| formula | symmetry | case | functional | remark | result | observed |
|---|---|---|---|---|---|---|
| FeCoNi2 | Pmm2 | biaxially strained by +0.8% in the (010) plane | WC | - | DOS within ~0.4 eV of EF 0.808 states/eV per atom; degree of spin polarisation around EF -50.38 %; largest single-site spin moment (m_max) 2.839 μB | - |
| Ta2Nb3N5 | P-6m2 | - | PET-MAD-S 1.6 (machine-learned potential) | without LO-TO splitting | highest Γ-point phonon frequency 806 cm-1 | - |
| CdZnO2 | P4/mmm | - | LDA | - | DOS within ~0.2 eV of EF 0.083 states/eV per atom | - |
| MgZnCl4 | C2/m | biaxially strained by -1.6% in the (100) plane | PBE+D3(BJ) | - | longest Cl–X distance (X = first-shell neighbor) 2.485 Å; ε⊥ (normal to the (100) plane) 1.012 % | - |
| VI2 | P-3m1 | - | PBE+D3(BJ) | - | elastic tensor component C33 25.27 GPa; elastic tensor component C44 8.07 GPa; largest single-site spin moment (m_max) 2.627 μB; Poisson's ratio (Voigt–Reuss–Hill average) 0.255 | - |
| Sc2AlInN4 | Pmm2 | - | GGA-PBEsol | doubtful | directionally averaged hole effective mass (harmonic mean) 0.578 m₀ | - |
| hcp cobalt | P63/mmc | - | GGA-PBE | - | cell volume per atom 10.9 A^3/atom | volume = 11.07 Å³/atom (diffraction) |
| Ba2TiPbO6 | Amm2 | - | GGA-PBE | doubtful: it includes the strain energy of another functional's geometry | formation energy per atom -2.35 eV/atom | - |
| CuSe | Cmcm | - | r2SCAN+D3(BJ) | - | DOS within ~0.4 eV of EF 0.341 states/eV per atom; relative energy vs. the P63/mmc polymorph -6.79 meV per atom | - |
| Ge3Si3N8 | Pm | +0.5% uniaxial strain along [001] | GGA-PBEsol | - | directionally averaged hole effective mass (harmonic mean) 1.209 m₀; strain energy Es 0.161 meV per atom; stress along the uniaxial loading direction (positive for tension) 1.208 GPa | - |
| Ba3BPO3 | P63/mmc | biaxially strained by -1% in the (0001) plane | PET-MAD-S 1.6+D3(BJ) (machine-learned potential) | - | strain energy Es 1.837 meV per atom; mean in-plane normal stress in the tension-positive convention -1.379 GPa | - |
| Hf3Co3GeSi2 | P-6 | - | GGA-PBEsol | - | theoretical density 10.85 g/cm^3; average distance from each atom to its closest neighbor 2.495 Å; unit-cell edge length a 6.257 Å; lattice parameter c 3.796 Å; average Hf-site bond length (15 nearest neighbors) 2.925 Å | - |
| greenockite (cadmium sulfide) | - | - | PBE+D3(BJ) | - | lowest zone-center optical phonon frequency (negative if imaginary) 36.59 cm-1 | - |
| Sb4Se3Te3 | Pm | -3% uniaxial strain along [100] | PBE+D3(BJ) | - | longest Sb–X distance (X = first-shell neighbor) 3.575 Å; average transverse strain 1.350 % | - |
| Cd2SeTe | P3m1 | - | PBE0 | - | calculated E_gap 1.78 eV | - |
| Ca3SnI8 | P3m1 | biaxially strained by +1% in the (0001) plane | rev-vdW-DF2 | doubtful | directionally averaged hole effective mass (harmonic mean) 2.352 m₀ | - |
| cubic double perovskite Sr2MnWO6 | Fm-3m | - | r²SCAN | - | theoretical density 6.494 g/cm^3; average distance from each atom to its closest neighbor 2.124 Å; unit-cell edge length a 8.050 Å; average Mn-site bond length (6 nearest neighbors) 2.104 Å | density = 6.59 g/cm³ (cubic, (NH4)3FeF6 type, calculated from lattice constant), a = 8.01 Å (cubic, (NH4)3FeF6 type) |
| In3GaP4 | Amm2 | biaxially strained by -1.5% in the (001) plane | PET-MAD-S 1.6 (machine-learned potential) | - | cell volume per atom 24.0 A^3/atom | - |
| ZrGeSiO6 | P2 | - | r²SCAN | doubtful | directionally averaged hole effective mass (harmonic mean) 2.627 m₀ | - |
| ZrGe | Fm-3m | - | PET-MAD-S 1.6 (machine-learned potential) | without LO-TO splitting | highest Γ-point phonon frequency 246 cm-1 | - |
| TaNbS5 | P2/m | - | LDA | doubtful: it includes the strain energy of another functional's geometry | formation energy per atom -0.71 eV/atom | - |
| manganese ditelluride | P63/mmc | - | PET-OMat-S (machine-learned potential) | doubtful: it includes the strain energy of another functional's geometry | relative energy vs. the Pa-3 polymorph 4.49 meV per atom | - |
| ZnSnS3 | P3m1 | input geometry with Cm symmetry | PBE+D3(BJ) | - | theoretical density 4.190 g/cm^3; average distance from each atom to its closest neighbor 2.446 Å; unit-cell edge length a 3.767 Å; lattice parameter c 9.037 Å; d_min(Sn–any atom) 2.602 Å | - |
| Na2TaNbO6 | R-3 | - | GGA-PBEsol | - | formation energy per atom -2.63 eV/atom | - |